PbCd3Se3Te [Pmm2], +3% biaxial strain in the (010) plane; r2SCAN+rVV10; cell volume per atom 33.2 Å³/atom
V2Al [Cmcm], under biaxial strain of +2% in the (010) plane; DFT (r2SCAN); cell volume per atom 14.0 Å³/atom
MgGa [Pm-3m]; r2SCAN+SOC; cell volume per atom 18.7 Å³/atom; vs experimental value: MgGa (I41/a): volume = 19.16 Å³/atom (diffraction)
BeCu2GeSeS3 [Cm]; PET-OMAD-S (machine-learned potential); cell volume per atom 17.5 Å³/atom
EuPdZnAl2 [Fmm2]; DFT-PBEsol; cell volume per atom 19.1 Å³/atom
L21 MnRu2Sn; DFT (r2SCAN) (remark: not the ground state); cell volume per atom 14.9 Å³/atom
TiTaMnNi [F-43m], under biaxial strain of -1% in the (001) plane; PET-MAD-S 1.6 (machine-learned potential); cell volume per atom 13.7 Å³/atom
TiCoAl [I4mm], -0.5% [001] uniaxial strain; MACE-MPA-0 (machine-learned potential); cell volume per atom 13.9 Å³/atom
Li2TlAsI6 [R-3], -1% [0001] uniaxial strain; r2SCAN+SOC; cell volume per atom 37.6 Å³/atom
Ti4Nb3MoN4 [I4mm]; DFT-PBEsol; cell volume per atom 12.3 Å³/atom
TaAs [I4_1md]; DFT (r2SCAN); cell volume per atom 17.4 Å³/atom
LuH2Cl [R-3m]; r2SCAN+rVV10; cell volume per atom 13.3 Å³/atom
La3MgN [P4/mmm]; PET-OMat-S (machine-learned potential); cell volume per atom 27.0 Å³/atom
MgZnO2 [P4/mmm], -1% [110] uniaxial strain; SCAN+rVV10; cell volume per atom 9.4 Å³/atom
B5N4P [I-4], +0.8% [001] uniaxial strain; GFN1-xTB (tight binding); cell volume per atom 7.0 Å³/atom
GaAl3As3Sb [P3m1], under biaxial strain of +1.2% in the (0001) plane; DFT-PBEsol; cell volume per atom 24.8 Å³/atom
K2GaCoO4 [Pm]; hybrid DFT (HSE06); cell volume per atom 17.9 Å³/atom
RbLiCl2 [P4/nmm], +1.6% [001] uniaxial strain; DFT-PBEsol; cell volume per atom 25.6 Å³/atom
InGa2TeSe2 [P3m1], under biaxial strain of +1.2% in the (0001) plane; MACE-MPA-0+D3(BJ) (machine-learned potential); cell volume per atom 28.4 Å³/atom
Ag2TeS3 [Cc]; DFT-PBEsol; cell volume per atom 21.9 Å³/atom; vs experimental value: volume = 22.90 Å³/atom (diffraction)
lithium niobate-type MgTiO3; hybrid DFT (HSE06); cell volume per atom 10.1 Å³/atom; vs experimental value: MgTiO3 (R-3): volume = 10.26 Å³/atom (diffraction)
Y2ZrZn [P4mm]; DFT (r2SCAN); cell volume per atom 25.5 Å³/atom
IrNiIn4 [P4/mmm]; AM05; cell volume per atom 20.2 Å³/atom
In2SnSTe2 [P3m1]; DFT-PBEsol; cell volume per atom 27.3 Å³/atom
MnCo2Pd [P4mm], 3 GPa; r2SCAN+rVV10; cell volume per atom 12.4 Å³/atom
Ca2ZrMnO6 [Fm-3m]; hybrid DFT (HSE06) (remark: not the ground state); cell volume per atom 11.8 Å³/atom
Cs2TaBiO6 [Fm-3m]; MS1; cell volume per atom 15.3 Å³/atom
AcOH [R-3m]; AM05; cell volume per atom 17.3 Å³/atom
CaSc2ZrO6 [R3]; r2SCAN+D3(BJ); cell volume per atom 12.4 Å³/atom
Al3GaSe2S2 [Pm]; r2SCAN+D3(BJ); cell volume per atom 23.3 Å³/atom
VWO5 [P4/n]; rVV10; cell volume per atom 13.6 Å³/atom
Zr2Ga [I4/mmm]; PET-OMAD-S (machine-learned potential); cell volume per atom 19.5 Å³/atom; vs experimental value: Zr2Ga (I4/mcm): volume = 20.39 Å³/atom (diffraction)